Computed values

crystal & space group & system & experimental value & method & work function [eV] \\
\hline
Ca2Pd6B & Fm-3m & (111) surface & - & DFT-PBEsol & 4.01 \\
LuTaOs2 & Fm-3m & (311) surface & - & r2SCAN+rVV10 & 3.59 \\
TaGaAs & I4/mmm & (112) surface & - & DFT-r2SCAN & 4.48 \\
Sc4ZrN5 & Immm & (010) surface & - & r2SCAN+rVV10 & 2.43 \\
mercury (Hg) & R-3m & (10-11) surface plane & Hg (solid, R-3m): work function = 4.49 eV (83 to 234 K, photoelectric threshold) & DFT-r2SCAN & 4.10 \\
LaZr2RuSb(0 0 1) surface & P4/nmm & - & - & DFT-r2SCAN & 2.18 \\
Zr2CO(10-14) surface & R-3m & - & - & DFT-r2SCAN & 2.15 \\
Ti5O(2 0 -1) surface & C2/c & - & - & DFT-r2SCAN & 4.45 \\
LaReBeB3(1 1 0) surface & Pbam & - & - & DFT-r2SCAN & 2.80 \\
YRh5(21-30) surface & P6/mmm & - & - & DFT-r2SCAN & 4.08 \\
ZrSn2(1 0 1) surface & Fddd & - & - & DFT-r2SCAN & 4.13 \\
NaPa3P4 & R-3m & (0001) surface & - & DFT-r2SCAN & 2.00 \\
SrZn5(30-31) surface & P6/mmm & - & - & DFT-r2SCAN & 3.44 \\
ZnGe2Te(01-12) surface & P-3m1 & - & - & DFT-r2SCAN & 4.95 \\
niobium (Nb) & - & (1 1 0) surface plane & work function = 4.63 eV ((110) face) & DFT-r2SCAN & 4.58 \\
TaW2Pd(0 0 1) surface & P4/nmm & - & - & DFT-r2SCAN & 4.94 \\
Zr4InC2(10-10) surface & P6_3/mmc & - & - & DFT-r2SCAN & 3.47 \\
WNiBe(2 1 1) surface & Imma & nonmagnetic calculation & - & DFT-r2SCAN & 4.44 \\
Zr2RhB6 & Pbam & (041) surface & - & DFT-r2SCAN & 4.37 \\
Ta2OsIr4Pd(1 1 2) surface & P4/mmm & - & - & DFT-r2SCAN & 5.21 \\
Zr3Si2(1 1 1) surface & P4/mbm & - & - & DFT-r2SCAN & 4.05 \\
Ni2GaSi3(0 1 1) surface & C222_1 & nonmagnetic calculation & - & DFT-r2SCAN & 4.74 \\
Ta4WGe3(3 2 1) surface & I4/mcm & - & - & DFT-r2SCAN & 4.39 \\
NiGaSi(2 1 0) surface & F-43m & nonmagnetic calculation & - & DFT-r2SCAN & 4.46 \\